* Ge2 Mo1 Ni2 Pd1 (P4mm): DFT-HSE06 volume 13.4 Å³/atom
* C1 Hf1 N1 Ti1 (Pmm2): DFT-PBEsol formation energy -0.85 eV/atom
* TlInSeCl6 (I-4): evGW0@PBEsol theoretical smallest direct gap 4.123 eV
* Mn2 Sb2 Sr1 (P-3m1): DFT-PBEsol (remark: not the ground state) lowest optical phonon at the zone centre (negative if imaginary) 30.60 cm⁻¹
* ordered Co4Sn0.5Ge0.5 (C2/m): DFT-PBEsol longitudinal speed of sound in a polycrystal 5.397 km/s, transverse speed of sound in a polycrystal 2.784 km/s, elastic Debye temperature 397.5 K
* F6 In1 Na1 Sr1 (P312), at 5 GPa: DFT-PBEsol theoretical smallest direct gap 5.751 eV
* zinc-blende Si0.5Ge0.5 (F-43m), -1% biaxial strain in the (110) plane: Tersoff (force field) volume 21.0 Å³/atom
* ordered Hg0.25Zn0.75Se0.75Te0.25 (P3m1): DFT-PBEsol shear modulus (Hill average) 20.55 GPa, Young's modulus (Hill average) 54.85 GPa, elastic constant C11 80.69 GPa, elastic constant C12 41.58 GPa, elastic constant C13 36.15 GPa, elastic constant C33 110.0 GPa
* ordered Ga0.75Al0.25P (P-43m): SevenNet-0+D3(BJ) (machine-learned potential) volume 20.2 Å³/atom
* NaLi2MoF6 (R-3), +3% uniaxial strain along [0001]: mBJ largest spin moment on one atom 2.743 μB
* Mo2 N4 Ta1 W1 (P-3m1), at 12 GPa: DFT-r2SCAN change in volume -2.971 %
* Al3 Cu3 Nb1 W1 (P4mm): DFT-HSE06 volume 14.3 Å³/atom
* CdHg3TeSe3 (Cm): r2SCANh theoretical band gap 0.20 eV
* Al2 Ba1 O9 Sr2 Zr1 (P-3m1), +1% biaxial strain in the (0001) plane, other dimensions held: DFT (LDA) density of states within about 0.4 eV of the Fermi level 0.637 states/eV per atom
* InGaAsSb (P4mm), +1.5% biaxial strain in the (001) plane, other dimensions held: DFT-r2SCAN density of states within about 0.2 eV of the Fermi level 0.348 states/eV per atom, mean Fermi velocity 8.301 10⁵ m/s, Drude plasma energy (mean over directions) 5.252 eV, Drude plasma energy (in the basal plane) 6.280 eV, Drude plasma energy (along c) 1.967 eV, resistivity times mean free path, ρλ (mean over directions) 17.04 10⁻¹⁶ Ω m²
* CaAgZnAl2 (Imm2): PET-MAD-S 1.6 (machine-learned potential) formation energy -0.27 eV/atom
* Zr6Ta3IrRh2 (Cmmm): HSEsol theoretical band gap 0.00 eV
* Ag1 Au3 Zn4 (R-3m), at 10 GPa: DFT-r2SCAN lattice constant a 4.352 Å, lattice constant c 21.35 Å, density 13.66 g/cm³, mean distance to the nearest neighbour 2.644 Å, shortest distance from Zn to its first shell of neighbours 2.632 Å, longest distance from Zn to its first shell of neighbours 3.078 Å
* Co3 Ir1 Nb4 (I4/mmm), -4.5% uniaxial strain along [110]: DFT-r2SCAN lowest optical phonon at the zone centre (negative if imaginary) 50.29 cm⁻¹
* ordered SnS0.5Se0.5Te (P3m1), +2% biaxial strain in the (0001) plane: r2SCAN+rVV10 density of states within about 0.2 eV of the Fermi level 0.209 states/eV per atom, energy relative to the unstrained cell 6.707 meV/atom, mean in-plane stress, positive in tension 1.811 GPa
* C2 Cu1 V4 Zn1 (P-6m2): PET-MAD-S 1.6 (machine-learned potential) elastic constant C44 69.22 GPa, Poisson's ratio (Hill average) 0.263, longitudinal speed of sound in a polycrystal 6.527 km/s, transverse speed of sound in a polycrystal 3.703 km/s, elastic Debye temperature 543.8 K
* ordered NbGa0.5Al1.5 (R-3m), on the lattice of Hf2GaAl3: DFT-r2SCAN theoretical band gap 0.00 eV
* Ni2In-type MnCoGe: DFT-HSE06 magnetic moment 1.59 μB/atom [measured: saturation moment per atom = 0.92 μB (Ni2In type, approximate)]
* In1 Mn1 Pd2 (Fm-3m), at 2.5 GPa: DFT-HSE06 theoretical band gap 0.00 eV
* Sc3PtIn2 (P4/mmm): WC theoretical band gap 0.00 eV
* Br2 Cl4 Fr2 Na1 Sc1 (I4/mmm): PET-MAD-S 1.6 (machine-learned potential) lowest optical phonon at the zone centre (negative if imaginary) 34.33 cm⁻¹
* ordered CuIn0.5Al0.5S2 (I-42m): mBEEF theoretical smallest direct gap 1.026 eV
* VS2 (P42/mnm): HSE12s volume 16.7 Å³/atom
* ordered Cs1.5K0.5AuP (Pm): DFT-r2SCAN hole mass (harmonic mean over directions) 1.292 m_e
* Hf3TaBi2P2 (P3m1): r2SCAN+SOC formation energy -0.72 eV/atom
* Ag2 La1 Te4 Y1 (P2_1): DFT-PBEsol hole mass (harmonic mean over directions) 0.362 m_e, shear modulus (Hill average) 19.32 GPa, Young's modulus (Hill average) 50.45 GPa, highest zone-centre vibration of the computed cell 181.5 cm⁻¹, energy of mixing from YAgTe2 and LaAgTe2 in the P212121 structure 3.674 meV/atom, Poisson's ratio (Hill average) 0.305
* cadmium indium sulfide (CdIn2S4) (I4/m): PET-OMAD-S (machine-learned potential) volume 25.1 Å³/atom [measured: CdIn2S4 (Fd-3m): volume = 22.48 Å³/atom (diffraction)]